Task: estimate the PBE0@PBE result for rhombohedral ordered Mg0.5Hg0.5Se (R3m) (constrained to the MgHgS2 lattice).
Answer: theoretical electronic band gap 2.09 eV

Experiment gives unstrained NaVO3 (C2/c) a band gap of 3.1 eV (powder, 295 K, diffuse reflectance).
Q: What does HSE06 give for alpha-NaVO3 (+1% biaxial strain parallel to (100))?
A: The theoretical electronic band gap is 4.81 eV.

Q: What does PBE give for trigonal InBN2 (P3m1)?
A: The theoretical electronic band gap is 0.77 eV.

Task: estimate the HSE06 result for Cs2CuAsI6 (Fm-3m).
Answer: theoretical electronic band gap 0.59 eV

In the lab, Cu2PbO2 (C2/c) shows a band gap of 1.7 eV (powder, optical measurement).
Task: estimate the revPBE result for monoclinic copper lead oxide Cu2PbO2 (C2/c).
Answer: theoretical electronic band gap 0.70 eV

Experimentally, unstrained AlAs (F-43m) has a band gap of 2.16 eV (approximate).
Task: estimate the PBEsol0 result for wurtzite AlAs (constrained to the GaAs lattice).
Answer: theoretical electronic band gap 3.04 eV

Q: What does GW (G0W0 from PBE) give for monoclinic Zn4S3O (Cm) (+2.4% biaxial strain parallel to (010))?
A: The theoretical electronic band gap is 1.51 eV.

When SiC (phase not stated) is measured, the band gap is 3.26 eV.
Task: estimate the r2SCAN+rVV10 result for hexagonal SiC (P63/mmc).
Answer: theoretical electronic band gap 0.91 eV

Task: estimate the HSE06 result for trigonal In3Ga3P4Sb2 (P3m1) (remark: doubtful: the step to a band edge, which was taken from another method's bands, may not hold here).
Answer: theoretical electronic band gap 0.00 eV

As measured, unstrained Si3N4 (cubic spinel, Fd-3m) has a band gap of 4.8 eV (powder, soft X-ray absorption and emission spectroscopy).
Q: What does HSE06@PBE give for γ-Si3N4 (Fd-3m) ((001)-plane biaxial strain: +1.5%, cell clamped out of plane)?
A: The theoretical electronic band gap is 4.49 eV.

Task: estimate the r2SCAN result for rhombohedral magnesium zinc oxide Mg4Zn3O7 (R-3m) (under uniaxial strain of +3% in the [1-100] direction, other dimensions fixed).
Answer: theoretical electronic band gap 2.46 eV

Task: estimate the LDA result for trigonal WCrAl10 intermetallic (P312).
Answer: theoretical electronic band gap 0.00 eV

Measurements on unstrained Ru (P63/mmc) find a band gap of 0 eV (a metal, no gap).
Task: estimate the rev-vdW-DF2 result for hcp Ru (P63/mmc) (+2.25% biaxial strain in the (0001) plane).
Answer: theoretical electronic band gap 0.00 eV

Task: estimate the HSE06@PBE result for tetragonal bismuth aluminum oxide BiAlO3 (I4/mcm) (16 GPa).
Answer: theoretical electronic band gap 2.70 eV

Task: estimate the HSE06 result for orthorhombic hafnium tin oxide Hf3SnO8 (Amm2).
Answer: theoretical electronic band gap 4.67 eV

In the lab, unstrained AlP (F-43m) shows a band gap of 2.45 eV (300 K, indirect).
Task: estimate the GW (G0W0 from PBE) result for wurtzite AlP (+2% biaxial strain parallel to (0001)).
Answer: theoretical electronic band gap 2.57 eV

Q: What does rev-vdW-DF2 give for orthorhombic ordered Sn0.5Si0.5SF (Pmn21)?
A: The theoretical electronic band gap is 1.15 eV.

Task: estimate the rSCAN result for orthorhombic ordered Ba0.5Ca0.5TiO3 (Amm2) (-1.5% biaxial strain parallel to (001)).
Answer: theoretical electronic band gap 2.62 eV

Task: estimate the LAK result for IrAl (Pnma) (on the lattice of IrSi).
Answer: theoretical electronic band gap 0.00 eV

Experiment gives HfO2 (monoclinic, P21/c) a band gap of 5.7 eV.
Q: What does r2SCAN give for tetragonal HfO2?
A: The theoretical electronic band gap is 4.78 eV.

Task: estimate the PBE result for trigonal hafnium titanium aluminum nitride HfTi3AlN3 (P-3m1) (under uniaxial strain of +3.6% in the [0001] direction).
Answer: theoretical electronic band gap 0.00 eV

Task: estimate the PBE result for rhombohedral ordered Hf0.4Ti0.6C (R-3m) (-0.5% biaxial strain parallel to (0001)).
Answer: theoretical electronic band gap 0.00 eV

Experiment gives unstrained BaTiO3 (tetragonal, P4mm) a band gap of 3.2 eV.
Q: What does LDA give for tetragonal BaTiO3 (+1.5% biaxial strain parallel to (100))?
A: The theoretical electronic band gap is 1.75 eV.

Q: What does PBEsol give for HfSi3C4 (R3m) (on the lattice of TiSi3C4)?
A: The theoretical electronic band gap is 1.37 eV.

Q: What does HSE06@PBE give for Sn2GeSiO8 (Cmmm) (+2.4% uniaxial strain along [001], other dimensions held)?
A: The theoretical electronic band gap is 2.91 eV.

Q: What does PBEsol+D3(BJ) give for a two-dimensional (2D) nanosheet of tin selenide SnSe2?
A: The theoretical electronic band gap is 0.72 eV.

When unstrained Au0.5Pt0.5 (alloy) is measured, the band gap is 0 eV (metallic, no gap).
Task: estimate the PBEsol+SOC result for tetragonal PtAu intermetallic (P4/mmm) ((110)-plane biaxial strain: +1%, cell clamped out of plane).
Answer: theoretical electronic band gap 0.00 eV

Task: estimate the rev-vdW-DF2 result for trigonal ScAl2BN4 (P3m1) (constrained to the GaAl2BN4 lattice).
Answer: theoretical electronic band gap 0.00 eV

Q: What does r2SCAN give for trigonal AlB2P2As (P3m1) ((10-10)-plane biaxial strain: +3%, cell clamped out of plane)?
A: The theoretical electronic band gap is 0.00 eV.

Q: What does PBEsol give for tetragonal barium aluminum hafnium oxide BaAl2HfO6 (I-42m)?
A: The theoretical electronic band gap is 3.42 eV.

Q: What does HSE06@PBE give for Si5P6O25 (R-3)?
A: The theoretical electronic band gap is 7.59 eV.

Q: What does r2SCAN+rVV10 give for tetragonal MnFeCo3Ni3 intermetallic (P4mm)?
A: The theoretical electronic band gap is 0.00 eV.